DFT-r2SCAN run on Au5Zn2 (space group C2/c) finished: average volume per atom = 16.6 Å³ per atom
DFT (LDA) run on SrInAlGe2 (space group P3m1), Tl substituting for Al, 1 in 9 finished: electronic DOS in a window of about ±0.4 eV centered on the Fermi energy = 0.167 states/eV per atom
DFT-r2SCAN run on Sr (strontium) (space group Im-3m), neutral H_i, 32 atoms per supercell, pure elements as reference finished: defect formation enthalpy ΔHf = -0.81 eV
DFT-r2SCAN run on In4ScY2La (space group R-3m) finished: electronic DOS in a window of about ±0.2 eV centered on the Fermi energy = 0.587 states/eV per atom
PBEsol+DMFT run on CoTeBr (space group C2/m) finished: highest long-lived on-site d-electron moment in the paramagnetic (PM) phase = 0.052 Bohr magnetons, largest unscreened (instantaneous) d-shell local moment = 1.353 Bohr magnetons
DFT-r2SCAN run on MoZr3Si2 (space group Pmc21), neutral V_Si (9-fold site), 24 atoms/cell finished: mean radial displacement of the defect's first coordination shell (positive outward) = -0.029 Å, largest displacement of a host atom = 0.375 Å
DFT (LDA) run on Al5RhZr (space group P4/mmm), neutral Rh_Zr, 28 atoms/cell finished: electronic DOS in a window of about ±0.4 eV centered on the Fermi energy = 0.313 states/eV per atom
DFT-HSE06 run on AlGa2Y6 (space group P-62m), neutral Al_Y (11-fold site), 27 atoms/cell finished: electronic DOS in a window of about ±0.4 eV centered on the Fermi energy = 0.763 states/eV per atom
DFT-HSE06 run on CaCs2I4 (space group I4/mmm), (100)-oriented surface, 12.1 Å thick layer finished: average nearest-neighbor distance = 3.305 Å, distance between the top and bottom atomic planes of the slab = 9.759 Å, smallest interatomic separation = 3.046 Å
DFT-PBEsol run on AlIn8 (space group I4/mmm), (100)-oriented surface, 5.1 Å thick layer finished: E_surf = 0.55 J m⁻²
PET-MAD-S 1.6 (machine-learned potential) run on Al4PtRh3 (space group P4/mmm), (110)-oriented surface, 4.1 Å thick layer finished: E_surf = 1.88 J m⁻²
DFT-PBEsol run on ordered Cs0.5Rb0.5Sn2Br5 (space group I422) (remark: doubtful) finished: CBM effective mass = 0.39 mₑ
DFT-r2SCAN run on AlCuCoIr (space group F-43m), (110)-oriented surface, 4.1 Å thick layer finished: electronic DOS in a window of about ±0.2 eV centered on the Fermi energy = 0.605 states/eV per atom, DOS spin polarization near EF = -29.15 %, largest local magnetic moment (spin contribution) = 1.954 Bohr magnetons
HSEsol+SOC run on ZnAgHf (space group P-6m2), (11-20)-oriented surface, 11.3 Å thick layer finished: electronic DOS in a window of about ±0.2 eV centered on the Fermi energy = 0.649 states/eV per atom
rVV10 run on ZnPbTe2 (space group R3m) (remark: doubtful) finished: CBM effective mass = 0.33 mₑ
r2SCANh run on FrK2As (space group Fm-3m) finished: calculated maximum gap around the Fermi energy = 1.465 eV, calculated HOMO-LUMO energy gap ΔEHL = 1.465 eV
DFT-PBEsol run on Hf4C2SbTe (space group P-6m2) finished: electronic DOS in a window of about ±0.4 eV centered on the Fermi energy = 0.330 states/eV per atom
DFT (LDA) run on FeAl (iron monoaluminide) (space group Pm-3m) finished: electronic DOS in a window of about ±0.4 eV centered on the Fermi energy = 1.233 states/eV per atom, DOS spin polarization near EF = -47.89 %, largest local magnetic moment (spin contribution) = 0.658 Bohr magnetons [experiment: ordered moment 0 μB (for Fe)]
DFT (LDA) run on Bi2GaZr3TaHf2 (space group Amm2) finished: heat of formation = -0.35 eV/atom
DFT-HSE06 run on ZnCd2S2Te (space group Imm2), (010)-oriented surface, 6.3 Å thick layer finished: calculated VBM–CBM gap = 1.83 eV
DFT-PBEsol run on GaFe5V4 (space group P4/mmm) finished: electronic DOS in a window of about ±0.2 eV centered on the Fermi energy = 1.081 states/eV per atom, DOS spin polarization near EF = 59.23 %, largest local magnetic moment (spin contribution) = 0.955 Bohr magnetons
vdW-DF-C09 run on VCaB4 (space group P6/mmm), neutral Vac_Ca, 24 atoms/cell finished: electronic DOS in a window of about ±0.4 eV centered on the Fermi energy = 0.274 states/eV per atom
SevenNet-0 (machine-learned potential) run on NiCu3Ca2As4 (space group P-4m2), Au_Cu (4-fold site), sublattice concentration 1/12 finished: substitution energy = 0.25 eV
SevenNet-l3i5 (machine-learned potential) run on Co3FeB4 (space group Pm), Cu_Co (site 1 of 3), sublattice concentration 1/12 finished: substitution energy = 1.51 eV
rev-vdW-DF2 run on WReSn2S6Se2 (space group Cm) finished: heat of formation = -0.33 eV/atom
DFT-HSE06 run on YTi2Al4 (space group I4/mmm) finished: calculated VBM–CBM gap = 0.00 eV
DFT-PBEsol run on PdV2Ta6 (space group Immm) finished: calculated VBM–CBM gap = 0.00 eV
r2SCAN+rVV10 run on NiMnLa2O6 (space group P21/c), (010)-oriented surface, 8.1 Å thick layer finished: calculated VBM–CBM gap = 0.88 eV [experiment: bulk NiMnLa2O6 (monoclinic B-site ordered double perovskite, P21/c): band gap 1.42 eV (ceramic, UV-visible absorption)]
SevenNet-l3i5 (machine-learned potential) run on RuBaSbO6 (space group P312), neutral Ba_i, 27 atoms per supercell, pure elements as reference finished: defect formation enthalpy ΔHf = -2.70 eV
DFT-r2SCAN run on ZrFeF6 (space group Fm-3m) finished: largest local magnetic moment (spin contribution) = 3.656 Bohr magnetons
HISS run on MnFe6CoB4 (space group Cmm2), neutral B vacancy (next to 2 B and 8 Fe), 36-atom cell finished: electronic DOS in a window of about ±0.4 eV centered on the Fermi energy = 0.236 states/eV per atom, DOS spin polarization near EF = -15.91 %, total spin magnetic moment of the cell = 64.34 Bohr magnetons, largest local magnetic moment (spin contribution) = 3.496 Bohr magnetons
HSEsol run on In5CuY (space group P4/mmm) finished: electronic DOS in a window of about ±0.4 eV centered on the Fermi energy = 0.360 states/eV per atom